Computed values

With MACE-MPA-0 (machine-learned potential), we obtain for NaCl-type CsBr a volume per atom of 49 Å³ per atom.
Calculations on wurtzite CdS (P63mc) with Stillinger-Weber (force field) yield a volume per atom of 25 Å³ per atom. In the lab, it shows a volume of 25.12 Å³/atom (diffraction).
Calculations on monoclinic ordered Ga0.4Al0.6P0.6As0.4 (Cm) (ε_biax = -1.5% in the (100) plane) with SevenNet-0 (machine-learned potential) yield a volume per atom of 21 Å³ per atom.
With r2SCAN meta-GGA, we obtain for trigonal AgKCl2 (P-3m1) a volume per atom of 26 Å³ per atom.
With PBE+D3(BJ), we obtain for rhombohedral Au4Ge3 (R-3m) a volume per atom of 19 Å³ per atom.
Calculations on monoclinic Zn2CdMg3O6 (Cm) (ε_biax = -1% in the (001) plane) with DFT (PBE) yield a volume per atom of 13 Å³ per atom.
With PET-MAD-S 1.6 (machine-learned potential), we obtain for In2GaAsSb2 (C2) (C2 order with 56% unlike pairs) a volume per atom of 25 Å³ per atom.
Calculations on cubic CsGeI3 with PBE+D3 yield a volume per atom of 43 Å³ per atom. Experiment gives CsGeI3 (R3m) a volume of 42.79 Å³/atom (293 K, diffraction).
With MACE-MPA-0 (machine-learned potential), we obtain for In2PSb (P3m1) (-1% biaxial strain in the (0001) plane) a volume per atom of 31 Å³ per atom.
Calculations on MgCd3Cu2O6 (P3m1) (-0.8% biaxial strain in the (0001) plane) with DFT (PBEsol) yield a volume per atom of 13 Å³ per atom.
With PET-OMat-S (machine-learned potential), we obtain for tetragonal BaSe3 (P-42_1m) a volume per atom of 30 Å³ per atom. In experiments on it, the volume is 28.15 Å³/atom (diffraction).
Calculations on rhombohedral CrBr3 (R-3) with rVV10 yield a volume per atom of 27 Å³ per atom. Experimentally, it has a volume of 25.74 Å³/atom (diffraction).
With EAM (force field), we obtain for monoclinic MoW2Ta (P2/m) (ε_biax = +0.75% in the (001) plane) a volume per atom of 16 Å³ per atom.
With LAK, we obtain for delafossite PdCoO2 (R-3m) a volume per atom of 11 Å³ per atom.
Calculations on trigonal SnZrTe4 (P-3m1) (ε_biax = +1% in the (0001) plane) with rVV10 yield a volume per atom of 33 Å³ per atom.
With PW91, we obtain for orthorhombic TaVO4 (Cmmm) a volume per atom of 11 Å³ per atom.
With PET-OMAD-S (machine-learned potential), we obtain for rhombohedral ordered Ge0.5Si0.5C (R3m) a volume per atom of 11 Å³ per atom.
Calculations on orthorhombic NbFePb2O6 (Pmm2) with PET-OMat-S (machine-learned potential) yield a volume per atom of 15 Å³ per atom.
Calculations on O3-CrKS2 (ε_biax = -1.2% in the (0001) plane) with DFT (PBEsol) yield a volume per atom of 19 Å³ per atom. Measurements on unstrained CrKS2 (R-3m) find a volume of 19.99 Å³/atom (diffraction).
Calculations on monoclinic Ti5HfN6 (C2/m) (uniaxial strain ε = -0.8% along [100]) with DFT (PBEsol) yield a volume per atom of 10 Å³ per atom.
With DFT (PBEsol), we obtain for rhombohedral In2CS (R3m) a volume per atom of 21 Å³ per atom.
Calculations on trigonal TiZrNbO6 (P3m1) with DFT (PBE) yield a volume per atom of 10 Å³ per atom.
Calculations on YGe2SbTe5 (P3m1) (+0.75% biaxial strain in the (0001) plane) with rev-vdW-DF2 yield a volume per atom of 31 Å³ per atom.
Calculations on hexagonal PbSi4C7 (P-6) (under an applied pressure of 2 GPa) with PET-OMat-S+D3(BJ) (machine-learned potential) yield a volume per atom of 13 Å³ per atom.